First-principles data

Ta2TiCo9 [P-3m1] by SevenNet-l3i5 (machine-learned potential) => bulk modulus B 210 GPa
dhcp Cu by TPSS => electronic density of states near the Fermi level (within about 0.2 eV) 0.305 states/eV per atom, ⟨vF⟩ 9.877 10⁵ m/s
rutile HfO2 by HSE06 => calculated min. direct gap 5.545 eV [observed: HfO2 (phase not stated): smallest direct gap 5.9 eV]
TiIn [P4/mmm], +1.5% [100] uniaxial strain, lateral dimensions fixed by WC => electronic density of states near the Fermi level (within about 0.2 eV) 0.800 states/eV per atom, ⟨vF⟩ 3.680 10⁵ m/s
GeSi3 [P3m1], cell parameters taken from SnSi3 by PBE => calculated VBM–CBM gap 0.3 eV
CaF2-type CoSi2, uniaxial [111] strain of +2.4% by PBE => minimum optical phonon frequency ω_min at the Γ point (imaginary modes negative) 307.9 cm-1
Nb2O5 [I4/mmm] by PBE (remark: doubtful: it includes the strain energy of another functional's geometry) => ΔE (vs. Cmmm phase) 79.52 meV atom⁻¹
GaB2N3 [Imm2], +1.6% biaxial strain in the (001) plane, other dimensions held by PBEsol (remark: without LO-TO splitting) => highest-frequency Γ mode without LO–TO splitting 918 cm-1
LaYO3 [P3m1], -0.75% uniaxial strain along [1-100] by MACE-MPA-0 (machine-learned potential) => strain energy -0.090 meV atom⁻¹, applied uniaxial stress (σ > 0 for tension) 0.180 GPa
HfSnTe4 [I-4], -1.2% biaxial strain in the (001) plane by PBE (remark: doubtful: the gap is so narrow that the bands may be inverted) => electron effective mass 0.58 m_0
thortveitite-type Cu2P2O7 by PBE => density 3.855 g cm⁻³, mean nearest-neighbour (NN) spacing 1.621 Å, cell parameter a 7.178 Å, b lattice parameter 8.266 Å, cell length c 4.688 Å, lattice angle β of the conventional cell 111.2 degrees [observed: Cu2P2O7 (C2/c): density 4.15 g/cm³]
KH2PO3S [Cm], +1% biaxial strain in the (010) plane by PET-MAD-S 1.6 (machine-learned potential) => mean atomic volume 15 Å3/atom [observed: unstrained KH2PO3S (Cm): volume 14.40 Å³/atom (293 K, diffraction)]
LuGa3O6 [Cm] by PBEsol => density 6.800 g cm⁻³, mean nearest-neighbour (NN) spacing 1.892 Å, cell parameter a 12.65 Å, b lattice parameter 3.177 Å, cell length c 5.983 Å, lattice angle β of the conventional cell 102.8 degrees
WC-type NbN, biaxially strained by -3% in the (0001) plane by PBEsol => mean atomic volume 10 Å3/atom [observed: unstrained NbN (P-6m2): volume 10.44 Å³/atom (diffraction)]
rutile-type CaBr2 [P4_2/mnm] by PBEsol => one-third of the trace of the high-frequency dielectric tensor 3.246, long-wavelength refractive index n∞ averaged over polarisation directions 1.802, ne − no 0.028
PbCdTe2 [P3m1] by SevenNet-l3i5 (machine-learned potential) => minimum optical phonon frequency ω_min at the Γ point (imaginary modes negative) 14.16 cm-1
A15 Zr3Au, biaxially strained by +2% in the (110) plane by PBE => density 9.081 g cm⁻³, mean nearest-neighbour (NN) spacing 2.843 Å, shortest Zr nearest-neighbour distance 2.763 Å, maximum first-shell Zr–neighbour separation r_max 3.463 Å, (110) out-of-plane strain -1.821 %
Ti4C3N [Pm-3m] by PET-MAD-S 1.6 (machine-learned potential) (remark: without LO-TO splitting) => highest-frequency Γ mode without LO–TO splitting 592 cm-1
NiAs-type PtBi [P63/mmc] by PBEsol => cell parameter a 4.366 Å, cell length c 5.485 Å, density 14.82 g cm⁻³, mean nearest-neighbour (NN) spacing 2.806 Å, shortest distance between platinum and a neighbouring atom 2.742 Å [observed: a = 4.314, c = 5.493 Å (295 K, powder X-ray diffraction)]
RuCo3Si8 [Cmmm] by MS2 => electronic density of states near the Fermi level (within about 0.4 eV) 0.381 states/eV per atom
GaNbO4 [Cmmm] by PBE => electron effective mass 0.56 m_0
NbWS2Se2 [P-6m2], biaxially strained by +1% in the (0001) plane by PBE+D3(BJ) => mean atomic volume 20 Å3/atom
hexagonal GeSb2Te4 [R-3m] by LDA => enthalpy of formation 0.0 eV per atom [observed: formation enthalpy -79.14 kJ/mol, or -0.1172 eV/atom (layered tetradymite-like, 298 K, silver-saturated, extrapolated from 455-505 K, EMF of galvanic cells)]
LaYNb2O8 [P2], biaxially strained by +0.75% in the (100) plane by r²SCAN => calculated min. direct gap 4.032 eV
In2O2Te [I4/mmm], cell parameters taken from Bi2O2Te by revTPSS => electronic density of states near the Fermi level (within about 0.2 eV) 0.399 states/eV per atom
CdGe2Cl6 [P-3m1] by rVV10 => direction-averaged hole mass mh (harmonic mean) 2.312 m_0, isotropic shear modulus μ (Hill approximation) 10.43 GPa, Hill Young's modulus EH 27.21 GPa, second-order elastic constant C11 49.81 GPa, second-order elastic constant C12 19.44 GPa
TaNiGe2Si2 [C2], under 5 GPa pressure by r²SCAN => mean atomic volume 14 Å3/atom
GaB3P4 [P-43m] by WC => VRH Poisson's ratio 0.192, empirically estimated Vickers hardness 16.34 GPa, aggregate compressional wave velocity VP 9.092 km s⁻¹, transverse acoustic velocity vT in polycrystalline form 5.615 km s⁻¹, elastic-constant Debye temperature TD 771.2 K
CuZnO2 [P-6m2] by PBE (remark: doubtful: the cell is unstable against strain in DFT) => second-order elastic constant C11 145.5 GPa, second-order elastic constant C12 156.4 GPa, second-order elastic constant C13 124.1 GPa, second-order elastic constant C33 173.1 GPa, second-order elastic constant C44 48.48 GPa, isotropic shear modulus μ (Hill approximation) 19.64 GPa
La2TiCrCo15 [R3m] by PBE => cell parameter a 8.435 Å, cell length c 12.29 Å
Li2PbGa [P4/mmm] by SCAN (remark: doubtful: the k-mesh, or the interpolation on it, may be too coarse) => electronic density of states near the Fermi level (within about 0.2 eV) 0.267 states/eV per atom, ⟨vF⟩ 10.36 10⁵ m/s
wurtzite BP [P63mc] by GLLB-SC => direction-averaged hole mass mh (harmonic mean) 0.366 m_0